Computed values

## HfZnNa2O4 (C2/m, #12), +1.2% shear, axes [010] and [100]
PBEsol results
average nearest-neighbor distance: 2.170 Å
shortest Zn–X distance (X in the first shell): 2.113 Å
longest center-to-vertex distance in the Zn coordination polyhedron: 2.275 Å

## Mo2WTaP4 (Amm2, #38)
r²SCAN results
a: 3.247 Å
b-axis length: 6.434 Å
lattice parameter c: 11.32 Å
density: 9.561 g/cc
average nearest-neighbor distance: 2.461 Å

## InSb3Se2Te4 (Pm, #6)
PBE+D3(BJ) results
volume per atom: 29.4 Å³/atom

## AlPO4 (I-4, #82)
optB88-vdW results
effective mass of electrons: 0.57 mₑ

## PdCo (R-3m, #166)
LDA results
density of states N(E) averaged over approximately EF ± 0.2 eV: 1.101 states/eV per atom
average vF: 3.143 10⁵ m/s
spin polarization near EF: -61.02 %
maximum local spin moment: 1.803 Bohr magnetons
experimental value: PdCo (alloy, Fm-3m): ordered moment 2 μB (for Co, neutron diffuse scattering)

## PbFCl-type BaFI, [100] axis strained uniaxially by -0.8%
PBEsol results
lattice parameter c: 7.922 Å
density: 5.661 g/cc
average nearest-neighbor distance: 2.948 Å
shortest Ba–X distance (X in the first shell): 2.652 Å
longest center-to-vertex distance in the Ba coordination polyhedron: 2.669 Å
mean ε_trans: 0.323 %
experimental value: BaFI (P4/nmm): density 5.45 g/cm³ (Eu-doped); unstrained BaFI (P4/nmm): a = 4.654, c = 7.962 Å (diffraction)

## O3-CrLiO2
PBEsol results
remark: not the ground state
wavenumber of the lowest-lying optical phonon at the Brillouin zone centre (negative if imaginary): 229.8 1/cm

## Al2AsSb (Pmn21, #31), [010] axis strained uniaxially by -3%
MACE-MPA-0 (machine-learned potential) results
volume per atom: 26.0 Å³/atom

## CdCsI3 (Pm-3m, #221)
BLYP results
calculated bandgap: 0.00 eV

## Sn2SSe (Pmn21, #31)
LDA results
hole conductivity effective mass (directional harmonic mean): 0.235 mₑ

## GaInAsSb (R3m, #160)
PBEsol results
density of states N(E) averaged over approximately EF ± 0.2 eV: 0.112 states/eV per atom

## Sr2HfTiO6 (Amm2), started as Cm
PBEsol results
heat of formation: -3.30 eV/atom

## ZnPb2SSe2 (I-4m2, #119), with the lattice vectors of Cd2ZnSSe2
MACE-MPA-0 (machine-learned potential) results
wavenumber of the lowest-lying optical phonon at the Brillouin zone centre (negative if imaginary): -70.16 1/cm

## AlBaSiH (P3m1, #156), -1% equibiaxial strain in (0001)
PBE results
ε⊥ (normal to the (0001) plane): 0.735 %

## Hf3ZrO8 (Pmm2), -1.2% biaxial strain in the (100) plane
PBE results
calculated lowest direct band-gap energy E_dir: 4.447 eV

## RuZrPb2O6 (Fm-3m, #225)
SCAN results
density of states N(E) averaged over approximately EF ± 0.2 eV: 0.597 states/eV per atom
maximum local spin moment: 0.000 Bohr magnetons